DFT results

With r2SCAN, we obtain for a Fe1 Ir1 O6 Zn1(10-12) slab in P-31c (terminated by O over 2 O, O and FeIr, from the bulk band edges) an electron affinity of 6.4 eV.
With HSE06, we obtain for a pair made of niobium on the titanium site and a vacancy on the oxygen sublattice in rutile TiO2 in P42/mnm (remark: sensitive to the host's soft mode; Nb_Ti–v_O(+3) may not be converged) a net spin moment (charge +3) of 0 μB.
Calculations on NaBNH5 in Pbca with r2SCAN+rVV10 yield an exfoliation energy of 15.3 meV/Å², an exfoliation energy of 19 meV/atom, a layer ionisation energy of 5.16 eV and a layer electron affinity of 0.66 eV.
Calculations on a Mg1 O4 Ru1(0 0 1) slab in P2/c (terminated by a half layer of O over a half layer of O, O, MgRu, O, O, O and O, from the bulk band edges) with HSE06 yield an electron affinity of 6.8 eV.
Calculations on LiAu2Br5 in P1 with r2SCAN+rVV10 yield an exfoliation energy of 13.6 meV/Å², an exfoliation energy of 75 meV/atom and a layer step in vacuum level of 0.15 eV.
Calculations on a Cu2 Na2 S4 Zr1(0 0 1) slab in C2/m (terminated by Na over S, from the bulk band edges) with r2SCAN yield an electron affinity of 2.5 eV.
With r2SCAN with HSE06 band edges, we obtain for a vacancy on the vanadium sublattice in Ga1 O4 V1 in C2/m (in the growth environment that most promotes this defect) a formation energy with Fermi level at valence band top (charge +3) of 2.93 eV, a formation energy with Fermi level at valence band top (charge +2) of 3.44 eV, a formation energy with Fermi level at valence band top (charge 0) of 5.94 eV, a formation energy with Fermi level at valence band top (charge -1) of 7.63 eV, a formation energy with Fermi level at valence band top (charge -2) of 10.39 eV and a formation energy with Fermi level at valence band top (charge -4) of 15.41 eV.
Calculations on a monoclinic CsSnCl3(0 1 1) slab in P21/c (terminated by Cl over Cl and 2 Cs, from the bulk band edges) with HSE06 yield an ionization energy of 6.2 eV. In the lab, CsSnCl3 (Pm-3m) shows an ionisation energy of 6.44 eV (film, UPS aligned with DFT DOS).